First-principles data

ordered In0.8Ga0.2P [Cm], under biaxial strain of -3% in the (010) plane / LDA / V/N: 22.8 A^3/atom
Mg3CdS4 [P-6m2] / PBE / ΔEf: -1.14 eV per atom
Ga2SeS, sheet / r2SCAN (remark: without LO-TO splitting) / ω_max(Γ): 340 1/cm
ordered Hf0.75Ti0.25Se2, 2D form, +1% in-plane uniaxial strain perpendicular to the shortest lattice vector, other dimensions fixed / HSE06 / theoretical band-gap energy: 0.98 eV
SbTeI [P2_1/c] / PET-OMAD-S (machine-learned potential) (remark: doubtful: it includes the strain energy of another functional's geometry) / ΔEf: -0.26 eV per atom; vs experimental value: SbTeI (C2/m): formation enthalpy -55.9 kJ/mol (at 298 K, by electromotive force measurements)
InSbSe2Te [R3m], under biaxial strain of +2% in the (0001) plane / PBE+D3(BJ) / lowest zone-center optical phonon frequency (negative if imaginary): 45.63 1/cm
MgSnO2 [Pmm2] / SevenNet-l3i5+D3(BJ) (machine-learned potential) / V/N: 16.5 A^3/atom
BaPbTi2O6 [I4mm] / PBEsol / V/N: 12.7 A^3/atom
TiMoS2Se2 [P3m1], (0001)-plane biaxial strain: +4.5%, cell clamped out of plane / GFN1-xTB (tight binding) (remark: doubtful: it relaxed to a cell whose proportions differ from the given one's by over 8%) / theoretical band-gap energy: 0.06 eV
NiIn2 [I4/mcm] / PBE / ΔEf: -0.12 eV per atom
Cr2SbP2 [P6_3/mmc] / vdW-DF2 / near-Fermi-level density of states (DOS, window half-width ≈ 0.2 eV): 1.031 states/eV per atom
InCu3O2 [Pmma] / SevenNet-l3i5 (machine-learned potential) / V/N: 15.3 A^3/atom
ordered Ta0.4Nb0.6C [R-3m], same cell size and shape as Ta2Nb3N5 / PBE / mean nearest-neighbour distance: 2.205 Å / average distance from the C site to its 6 nearest neighbors: 2.210 Å
MgZn5O6 [Cm] / PBE / conduction-band effective mass: 0.18 m₀
KCuO [P4/mmm] / MACE-MPA-0 (machine-learned potential) / bulk elastic modulus: 32 GPa
ordered Hf0.5Ti0.5Si [Cmmm] / PBEsol / near-Fermi-level density of states (DOS, window half-width ≈ 0.2 eV): 0.532 states/eV per atom
In3Ga2Sb3As2 [Imm2] / r2SCAN (remark: doubtful: it includes the strain energy of another functional's geometry) / ΔEf: -0.27 eV per atom
TiMo [R-3m] / MACE-MPA-0 (machine-learned potential) / relative total energy (Cmmm phase taken as zero): 226.3 meV/atom
ordered Sn0.2Si0.8 [C2/m], same cell size and shape as GeSi4 / PBEsol / mean nearest-neighbour distance: 2.323 Å / average distance from the Sn site to its 4 nearest neighbors: 2.539 Å
Si2GeO6 [C2], under biaxial strain of +0.8% in the (001) plane / B3LYP / theoretical band-gap energy: 7.03 eV
ordered AlP0.5Sb0.5 [R-3m] / WC+SOC (remark: doubtful) / average Fermi velocity: 10.13 10⁵ m/s
Sn2ZrPtS4Se4, 2D form, +3% in-plane uniaxial strain perpendicular to the shortest lattice vector / PBE0@PBE / electron affinity χ: 5.15 eV
TiNb4CN4 [C2/m], +3% uniaxial strain parallel to [100] / r2SCAN / near-Fermi-level density of states (DOS, window half-width ≈ 0.2 eV): 0.405 states/eV per atom / E_strain: 9.320 meV/atom / longitudinal stress in uniaxial tension (+) or compression (−): 9.365 GPa
2H-WSe2, (0001)-plane biaxial strain: +3%, cell clamped out of plane / PET-MAD-S 1.6+D3(BJ) (machine-learned potential) (remark: without LO-TO splitting) / ω_max(Γ): 301 1/cm; vs experimental value: unstrained WSe2 (P63/mmc): highest zone-centre phonon 310 cm⁻¹ (resonant Raman scattering)